## trigonal Y<sub>2</sub>O<sub>2</sub>S
HSE06 results
calculated energy gap: 4.11 eV
expt.: band gap = 4.6 eV

## LuNaO<sub>2</sub> (R-3m, No. 166)
r²SCAN results
compression modulus: 98 GPa

## rock salt AgCl (Fm-3m, No. 225)
r²SCAN results
compression modulus: 51 GPa
expt.: bulk modulus = 44 GPa

## AgTmS<sub>2</sub> (I4<sub>1</sub>md, No. 109)
r²SCAN results
remark: 4f levels left out
calculated minimum direct band gap: 2.61 eV